According to r2SCAN, the (110) surface of Sr2ZrTiO6 (I4/m) (ending in Sr2O2 over O, from the bulk band edges) has an ionization potential of 4.23 eV.
According to HSE06, the (10$\bar{1}$4) face of gaspéite (nickel(II) carbonate) (outermost layer O, subsurface NiCO, from the bulk band edges) has an ionization potential of 8.27 eV.
According to HSE06, the tetragonal Ag$_2$CdGeS$_4$ (103) surface (I$\bar{4}$2m) (outermost layer Ag, subsurface S, from the bulk band edges) has an ionization potential of 6.20 eV.
According to r2SCAN+rVV10, the monoclinic AgAlP$_2$S$_6$ (001) surface (C2) (outermost layer 3 S, subsurface P, from the bulk band edges) has an ionization potential of 5.95 eV.
According to r2SCAN, the hexagonal Ca$_{10}$V$_3$O$_{12}$(PO$_4$)$_3$F$_2$ (0001) surface (P$\bar{6}$) (outermost layer a half layer of Ca, subsurface 3 O and Ca$_3$V$_3$O$_6$F, from the bulk band edges) has an ionization potential of 6.60 eV.
According to HSE06, the orthorhombic LiLa$_2$HO$_3$ (101) surface (Immm) (outermost layer a half layer of LiO, subsurface O, from the bulk band edges) has an ionization potential of 5.13 eV.
At the r2SCAN level, the orthorhombic Sc$_2$SeS$_2$ (011) surface (Immm) (outermost layer S, subsurface Sc, from the bulk band edges) shows an ionization potential of 6.16 eV.
At the HSE06 level, the PbFCl-type NdSeF (111) surface (outermost layer Nd, subsurface Se, from the bulk band edges) (remark: 4f levels left out) shows an ionization potential of 4.74 eV.
At the r2SCAN+rVV10 level, the orthorhombic ordered GeSe$_{0.5}$S$_{0.5}$ (110) surface (Pmc2$_1$) (outermost layer SeS, subsurface Ge, from the bulk band edges) shows an ionization potential of 5.47 eV. In experiments on GeSe0.5S0.5 (alloy, Pnma), the ionisation energy is 5.6 eV (XPS).
According to HSE06, the tetragonal Ag$_3$CuIn$_4$Te$_8$ (001) surface (P$\bar{4}$) (outermost layer a half layer of Te, subsurface AgIn, 2 Te and CuIn, from the bulk band edges) has an ionization potential of 4.83 eV.
At the r2SCAN+U level, the (11-20) surface of La7Mo7O30 (R-3) (ending in O over O and La, from the bulk band edges) shows an ionization potential of 5.11 eV.
According to HSE06, the orthorhombic RbLiO (102) surface (Pnma) (outermost layer Li, subsurface Rb, from the bulk band edges) has an ionization potential of 3.49 eV.
According to r2SCAN, the pyrite-type zinc diselenide (110) surface (outermost layer Se, subsurface Zn (out of Zn$_2$Se$_2$) and Se, from the bulk band edges) has an ionization potential of 5.37 eV.
According to r2SCAN, the dysprosium aluminate perovskite (001) surface (outermost layer 2 O, subsurface O, from the bulk band edges) (remark: 4f levels left out) has an ionization potential of 6.90 eV.
According to r2SCAN, the (11-1) surface of Ag2CO3 (P21/m) (ending in Ag over 2 O, from the bulk band edges) has an ionization potential of 5.20 eV.
At the HSE06 level, the (001) face of monoclinic bismuth(III) arsenate (BiAsO$_4$) (P2$_1$/c) (outermost layer O, subsurface 2 O, from the bulk band edges) shows an ionization potential of 8.78 eV.
According to HSE06, the (10$\bar{1}$4) face of rhombohedral barium zirconium borate (BaZr(BO$_3$)$_2$) (R$\bar{3}$c) (outermost layer O, subsurface B, O, O and BaZr, from the bulk band edges) has an ionization potential of 8.04 eV.
According to r2SCAN+rVV10, the monoclinic Ba$_2$SnTe$_2$Se$_2$ (001) surface (P2$_1$/m) (outermost layer Ba, subsurface Te, from the bulk band edges) has an ionization potential of 3.68 eV.
At the HSE06 level, the monoclinic MgMnSi$_2$O$_6$ (010) surface (C2/c) (outermost layer MgO$_2$, subsurface MnO$_2$, from the bulk band edges) shows an ionization potential of 7.05 eV.
At the HSE06 level, the (111) surface of C9H7BrCuN3O2 (P-1) (ending in CNH2Br over CuC4N2H, from the bulk band edges) shows an ionization potential of 5.39 eV.
According to r2SCAN, the (210) surface of rock-salt SrO (Fm-3m) (ending in SrO over SrO, from the bulk band edges) has an ionization potential of 3.98 eV.
At the r2SCAN level, the monoclinic magnesium tungsten oxide (011) surface (outermost layer O, subsurface Mg, from the bulk band edges) shows an ionization potential of 6.63 eV.
At the HSE06 level, the (001) surface of CrThS3 (Pnma) (ending in 2 S over S, from the bulk band edges) shows an ionization potential of 5.10 eV.
According to r2SCAN, the (010) surface of YCuO3 (Pbcm) (ending in YO2 over Cu, from the bulk band edges) has an ionization potential of 6.17 eV.
According to r2SCAN, the (10-10) surface of Ba2H3I (P-3m1) (ending in half a plane of HI over BaH, from the bulk band edges) has an ionization potential of 4.65 eV.
According to r2SCAN, the monoclinic La$_2$Si$_3$O$_9$ (100) surface (C2/m) (outermost layer O, subsurface LaO, from the bulk band edges) has an ionization potential of 6.40 eV.
At the r2SCAN level, the monoclinic AgSc(SO$_4$)$_2$ (110) surface (C2/m) (outermost layer O, subsurface S and O, from the bulk band edges) shows an ionization potential of 8.78 eV.
At the HSE06 level, the (201) surface of Ba4MnGa2S6F4 (Cmce) (ending in S over Ga, from the bulk band edges) shows an ionization potential of 5.28 eV.
At the HSE06 level, the (10$\bar{1}$0) face of painite (CaAl$_9$ZrO$_{15}$(BO$_3$)) (outermost layer 2 O, subsurface O and 3 O, from the bulk band edges) shows an ionization potential of 8.88 eV.
According to HSE06, the orthorhombic SrGa$_2$Te$_4$ (010) surface (Cccm) (outermost layer a half layer of Sr, subsurface Te, from the bulk band edges) has an ionization potential of 4.26 eV.
At the r2SCAN level, the (010) surface of La6RhGe2S14 (P1) (ending in S over S and La, from the bulk band edges) shows an ionization potential of 4.76 eV.
At the HSE06 level, the low-temperature Ag$_7$PS$_6$ argyrodite (100) surface (outermost layer AgS (out of Ag$_2$S), subsurface Ag (out of Ag$_2$S), Ag, Ag, 4 S, Ag, S, Ag, Ag, 2 P, Ag, Ag, S, Ag, 4 S, Ag, Ag, Ag$_2$S and Ag$_2$S, from the bulk band edges) shows an ionization potential of 6.19 eV.